Computed values

Compound & Space group & Functional & Remark & Result & experiment \\
\hline
orthorhombic HfPd$_{6}$Al$_{5}$ & Immm, No. 71 & r²SCAN & - & Fermi-level density of states g(E$_{F}$) in the presence of SOC 0.36 per eV per atom & - \\
WO2 & Fm-3m & HSE & - & calculated lowest direct bandgap 3.82 eV & - \\
monoclinic BiVO$_{4}$ & C2, No. 5 & r²SCAN & - & O 2p orbital occupancy per atom 4.8; VBM-referenced center of mass of the occupied O 2p partial DOS -2.01 eV & - \\
trigonal La$_{3}$Bi$_{2}$S & P-3m1, No. 164 & r2SCAN+rVV10 & - & g(E$_{F}$) 0.38 per eV per atom & - \\
orthorhombic LiY$_{6}$In$_{5}$ & Cmmm, No. 65 & r²SCAN & - & mean Bader atomic volume of lithium 4.1 Å³; mean Bader atomic volume of yttrium 19.6 Å³; mean Bader atomic volume of indium 38.8 Å³ & - \\
cubic Na$_{3}$TeF & Pm-3m, No. 221 & r²SCAN & - & modulus of rigidity 23.6 GPa; Young modulus 57.2 GPa; lateral contraction ratio ν 0.21; density 3.52 g/cm^3; bulk modulus −V(∂P/∂V) 33.0 GPa; Ranganathan–Ostoja-Starzewski anisotropy index 0.01 & - \\
tetragonal Sc$_{2}$Ir$_{4}$GaSi$_{3}$ & P-4m2, No. 115 & r²SCAN & - & g(E$_{F}$) 0.59 per eV per atom & - \\
orthorhombic SrNi$_{5}$Sb$_{2}$ & Immm, No. 71 & r²SCAN & - & Sr 4d contribution to N(E$_{F}$) in states per eV per Sr atom 0.33; Ni 3d contribution to N(E$_{F}$) in states per eV per Ni atom 1.02; Sb 5s contribution to N(E$_{F}$) in states per eV per Sb atom 0.043; Sb 5p contribution to N(E$_{F}$) in states per eV per Sb atom 0.47 & - \\
La2Sc & C2/m & r²SCAN & - & elastic tensor component C$_{46}$ -4.9 GPa & - \\
CsRbPbBr4 & I4mm & r2SCAN shifted to the HSE06 gap + SOC & - & n$_{⊥c}$ (λ = 589 nm) 2.13; refractive index for 589 nm light polarised parallel to the c-axis 1.96 & - \\
monoclinic Tl$_{2}$Ti$_{3}$O$_{7}$ & P2$_{1}$/m, No. 11 & r²SCAN & - & mean Bader atomic volume of thallium 29.0 Å³; mean Bader atomic volume of titanium 7.0 Å³; mean Bader atomic volume of oxygen 13.7 Å³ & - \\
FeRu3 & Pmmn & r2SCAN + SOC & - & Fe orbital magnetic moment (spin quantization axis along c) 0.060 Bohr magnetons; orbital magnetic moment of iron with spins along the a axis 0.057 Bohr magnetons & - \\
orthorhombic ZnCrSnS$_{4}$ & Imma, No. 74 & r²SCAN & - & bulk elastic modulus 76 GPa & - \\
monoclinic ZrGa$_{2}$Al$_{6}$ & C2/m, No. 12 & r²SCAN & - & Al 3p orbital occupancy per atom 2.0; DOS-weighted average of E − E$_{F}$ over occupied Al 3p states -4.21 eV & - \\
monoclinic Sr$_{2}$PuO$_{5}$ & C2/c, No. 15 & r²SCAN & - & first-neighbor distance r(Pu–O) 1.94 Å; first-neighbor distance r(Sr–O) 2.45 Å & - \\
tetragonal RuPt$_{6}$Zn & P4/mmm, No. 123 & r²SCAN & - & product of resistivity and electron mean free path along the least favourable axis 11.1 ×10⁻¹⁶ Ω m²; transport spin polarisation 28 % & - \\
monoclinic Pd$_{5}$ZnAl$_{6}$ & P2/m, No. 10 & r²SCAN & - & modulus of rigidity 50.2 GPa; Young modulus 136 GPa; lateral contraction ratio ν 0.36; density 7.37 g/cm^3; bulk modulus −V(∂P/∂V) 157 GPa; Ranganathan–Ostoja-Starzewski anisotropy index 3.4 & - \\
hexagonal ordered Li$_{3}$As$_{0.5}$P$_{0.5}$ & P-6m2, No. 187 & HSE & - & calculated lowest direct bandgap 2.76 eV; calculated band-gap energy (incl. SOC) 1.13 eV & - \\
Pa2I8Cl & C2/m & r2SCAN+rVV10 & - & electron effective mass in a direction tilted 21 degrees from the c axis 0.96 mₑ; effective electron mass at 20° to the [101] direction 3.2 mₑ & - \\
monoclinic KSmP$_{2}$S$_{7}$ & P2$_{1}$/c, No. 14 & r²SCAN & - & V/N 24.8 Å3/atom & volume = 24.03 Å³/atom (diffraction) \\
CaSiTeO6 & P312 & r2SCAN shifted to the HSE06 gap & - & n$_{⊥c}$ (λ = 589 nm) 1.83; refractive index for 589 nm light polarised parallel to the c-axis 1.75 & - \\
MgRh2Si & Fm-3m & r²SCAN & - & interband contribution to ε$_{2}$ at 3 eV 8.3; interband contribution to ε$_{2}$ at 5 eV 5.4 & - \\
Ba2MgAg3In4 & P-4m2 & r²SCAN & metallic, and in good metals electrons carry most of the heat & Pugh's ratio B/G 2.91; longitudinal speed of sound 3.18 km/s; shear wave velocity 1.54 km/s; Debye velocity 1.74 km/s; Θ$_{D}$ 171 K; glass limit of κ$_{lat}$ 0.38 W/(m K) & - \\
hexagonal Ti$_{6}$IrSe$_{2}$ & P-62m, No. 189 & r²SCAN & - & absorption cross section per unit volume of a small sphere in water from 400 to 700 nm 13 μm²/μm³; absorption cross section per unit volume of a small sphere in water from 700 to 1350 nm 3.7 μm²/μm³ & - \\
tetragonal SrMgIn$_{2}$Al & I-4m2, No. 119 & r²SCAN & - & product of resistivity and electron mean free path along the least favourable axis 57.1 ×10⁻¹⁶ Ω m² & - \\
tetragonal Y$_{5}$Ge$_{2}$Bi & I4/mcm, No. 140 & r²SCAN & - & volume magnetization μ$_{0M}$ 0.10 T; degree of spin polarisation at the Fermi energy 67 % & - \\
KHClF & Ima2 & r²SCAN & - & hole mass parallel to the c-axis 1.8 mₑ; hole effective mass along the b axis 4.2 mₑ & - \\
trigonal Sr$_{3}$Te$_{2}$Se & P-3m1, No. 164 & r2SCAN+rVV10 shifted to the HSE06 gap & - & long-wavelength refractive index 2.28; ε$_{∞}$ 5.21; optical constant n at 589 nm 2.43; double refraction at long wavelengths 0.005; birefringence at a wavelength of 589 nm 0.003; energy at which direct absorption first reaches 1 per micrometre 3.21 eV & - \\
orthorhombic CaLa$_{6}$In$_{5}$ & Immm, No. 71 & r²SCAN & - & In 5p orbital occupancy per atom 2.1; DOS-weighted average of E − E$_{F}$ over occupied In 5p states -1.41 eV & - \\
cubic YCuAuIn & F-43m, No. 216 & r²SCAN & - & enthalpy of formation -0.55 eV per atom & - \\
monoclinic Li$_{4}$YOsO$_{6}$ & C2, No. 5 & r²SCAN & - & principal component of the electric field gradient at the yttrium site 5.99 ×10²¹ V/m²; electric field gradient asymmetry η at the yttrium nucleus 0.12 & - \\
monoclinic CaPO$_{3}$ & P2$_{1}$/c, No. 14 & r²SCAN & - & CBM effective mass 1.30 mₑ & - \\